Tl2B2S5 in Cmcm by r2SCAN+rVV10 -> volume 23.6 Å3/atom
lanthanum chromium carbide LaCrC2 in Amm2 by r²SCAN -> volume 14.8 Å3/atom
cesium lithium manganese sulfide Cs2LiMnS4 in Fddd by r2SCAN+rVV10 -> volume 29.0 Å3/atom
C4H9N4Sb in P-1 by r2SCAN+rVV10 -> volume 10.2 Å3/atom; vs measured: volume 10.90 Å³/atom (213 K, diffraction)
potassium thallium lanthanum chloride KTl2LaCl6 in P21/c by r2SCAN+rVV10 -> volume 31.8 Å3/atom
Zr5PdIn4 in P4/mmm by r²SCAN -> volume 21.2 Å3/atom
U2PH2S in P-3m1 by r²SCAN -> volume 15.9 Å3/atom
Pt8Au in Immm by r²SCAN -> volume 15.5 Å3/atom
V4AuSiC2 in P-6m2 by r²SCAN -> volume 11.8 Å3/atom
intermetallic TaMn4Ru in F-43m by r²SCAN -> volume 13.4 Å3/atom
Nb5Pd4Pt in P4/mmm by r²SCAN -> volume 16.1 Å3/atom
lithium mercury gallium fluoride LiHgGaF6 in P-31c by r²SCAN -> volume 12.3 Å3/atom
nickel zinc silicide Ni8ZnSi2 in Immm by r²SCAN -> volume 11.0 Å3/atom
FrAt2 in C2/m by r2SCAN+rVV10 -> volume 61.2 Å3/atom
scandium zirconium copper germanide Sc2ZrCu4Ge4 in Immm by r²SCAN -> volume 15.7 Å3/atom
niobium iron boride NbFe2B in Cmcm by r²SCAN -> volume 11.2 Å3/atom
La4Pd3Ag in Pmm2 by r²SCAN -> volume 26.4 Å3/atom
copper protactinium sulfide CuPaS3 in Cmcm by r²SCAN -> volume 20.1 Å3/atom
radium magnesium selenide RaMg2Se3 in Immm by r2SCAN+rVV10 -> volume 26.9 Å3/atom
Fe2Rh in Cmmm by r²SCAN -> volume 12.9 Å3/atom
Ni(CH3O2N2)2·2H2O in C2/c by r2SCAN+U+rVV10 -> volume 8.2 Å3/atom
NaSeO2Cl in P21/m by r²SCAN -> volume 17.0 Å3/atom
BaNbO(IO3)5 in Cc by r²SCAN -> volume 15.8 Å3/atom; vs measured: volume 15.60 Å³/atom (293 K, diffraction)
BiPtScO6 in P42nm by r²SCAN -> volume 12.2 Å3/atom